DFT results

Crystal & Symmetry & Case & Theory & Average volume per atom [A^3/atom] & observed \\
\hline
PtHgPb$_{4}$ & I422 & - & SevenNet-0 (machine-learned potential) & 27 & - \\
Sc$_{5}$Al$_{3}$N$_{8}$ & R-3m & -4.5% axial strain in the [1-100] direction & DFT (r2SCAN) & 10 & - \\
ZnCd & Fd-3m & - & DFT (r2SCAN) & 19 & - \\
Hf$_{3}$Zr & Pmm2 & P = 1 GPa & DFT (LDA) & 21 & - \\
Fe$_{6}$GeSi & P4/mmm & ε$_{biax}$ = -1% in the (001) plane & DFT (PBEsol) & 11 & - \\
4H-SiC & P6$_{3}$mc & ε$_{biax}$ = +1.2% in the (0001) plane & EDIP (force field) & 11 & unstrained SiC (R3m): volume 10.36 Å³/atom (diffraction) \\
TiMoS4 & P-6m2 & -1.5% biaxial strain in the (0001) plane & PBE+D3(BJ) & 17 & - \\
KCu$_{2}$NbSe$_{4}$ & Ama2 & - & DFT (PBE) & 27 & volume 25.42 Å³/atom (diffraction) \\
Ti2Sn3O10 & Cmm2 & - & MACE-MPA-0 (machine-learned potential) & 12 & - \\
W$_{2}$SSe$_{3}$ & P3m1 & -1.5% axial strain in the [1-100] direction & vdW-DF-C09 & 19 & - \\
MgSnSeTe & P4/mmm & +0.75% axial strain in the [110] direction & DFT (PBE) & 27 & - \\
TaSiC2 & P3m1 & - & AM05 & 12 & - \\
AgBr & F-43m & - & PET-MAD-S 1.6 (machine-learned potential) & 31 & AgBr (Fm-3m): volume 24.07 Å³/atom (diffraction) \\
Zn7S4Se3 & R3m & +1.5% biaxial strain in the (0001) plane & Stillinger-Weber (force field) & 21 & - \\
wurtzite SnC & P63mc & - & DFT (LDA) & 16 & - \\
α-HGaO$_{2}$ & Pnma & +0.75% axial strain in the [010] direction & MACE-MPA-0 (machine-learned potential) & 9 & unstrained HGaO2 (Pnma): volume 8.22 Å³/atom (293 K, diffraction) \\
W$_{3}$Ti$_{4}$MoSi$_{8}$ & Pm & ε$_{biax}$ = +1.6% in the (010) plane & DFT (r2SCAN) & 15 & - \\
In$_{6}$PAs$_{3}$Sb$_{2}$ & P3m1 & - & DFT (PBE) & 31 & - \\
Ba$_{2}$Pd$_{4}$PAs$_{3}$ & P4mm & - & PET-OMat-S (machine-learned potential) & 22 & - \\
Cs$_{2}$BaSnBr$_{2}$Cl$_{4}$ & I4/mmm & - & DFT (PBEsol) & 39 & - \\
Co$_{3}$Al$_{5}$ & Pm & ε$_{biax}$ = -2% in the (001) plane & PET-OMat-S (machine-learned potential) & 13 & - \\
Ti$_{2}$CN & R-3m & +1.5% axial strain in the [1-100] direction & GFN1-xTB (tight binding) & 10 & - \\
Mg2GeO2S2 & Cm & +1.2% biaxial strain in the (001) plane & DFT (PBEsol) & 15 & - \\
TiV$_{4}$Mo & F-43m & -1.6% axial strain in the [001] direction & DFT (PBEsol) & 14 & - \\
trigonal Te & - & - & r2SCAN+D3(BJ) & 34 & volume 33.99 Å³/atom (diffraction) \\
IrHf$_{2}$NbO$_{8}$ & Cmm2 & - & MACE-MPA-0 (machine-learned potential) & 12 & - \\
In$_{3}$As$_{2}$Sb & Cm & Cm ordering, 44% unlike pairs & DFT (PBEsol) & 30 & - \\
HfZr2VO8 & Amm2 & - & DFT (PBEsol) & 11 & - \\
CaIn & Pm-3m & +2% uniaxial strain along [111] & PW91 & 30 & - \\
Lu$_{2}$Bi$_{2}$AsCl & P3m1 & - & r2SCAN+D3(BJ) & 28 & - \\
cubic perovskite YAlO$_{3}$ & - & P = 15 GPa & DFT (LDA) & 9 & YAlO3 (P63/mmc) at ambient pressure: volume 12.34 Å³/atom (diffraction) \\
In$_{4}$Ga$_{2}$P$_{3}$As$_{3}$ & Cm & -1% axial strain in the [001] direction & DFT (r2SCAN) & 25 & - \\